Compound, Symmetry, System, experimental value, Theory, Remark, Volume [Å³ per atom]
PdSi, "F-43m, no. 216", -, PdSi (Pnma): volume 14.51 Å³/atom (diffraction), SCAN+rVV10, -, 19.3
NaGaTe2, "P-4m2, no. 115", -, -, mBEEF, -, 34.1
WMoAs2Br2, P3m1, -1% biaxial strain in the (0001) plane, -, r²SCAN+rVV10, -, 20.3
Ba2IrPdO6, "Fm-3m, no. 225", -, -, GGA-PBEsol, doubtful, 13.3
Ta5Mo2, "R-3m, no. 166", -, -, GGA-PBEsol, -, 16.8
ScRhInAl4, "P4/mmm, no. 123", -, -, HSE06, -, 17.7
InGeP, "R3m, no. 160", -, -, GGA-PBEsol, -, 21.9
Ba3Zn2Pb2Ge2, "Cm, no. 8", -, -, BEEF-vdW, -, 32.7
BaGa2Se2Te2, Cccm, -, -, PET-OMAD-S (machine-learned potential), -, 31.5
MgHg2S2Se, "I4mm, no. 107", -, -, GGA-PBEsol, -, 20.7
PbGe3SSe3, Cm, -1.5% uniaxial strain along [010], -, MACE-MPA-0 (machine-learned potential), -, 24.8
CBr4, "I-42m, no. 121", -, CBr4 (C2/c): volume 31.88 Å³/atom (diffraction), PET-OMAD-S+D3(BJ) (machine-learned potential), -, 26.8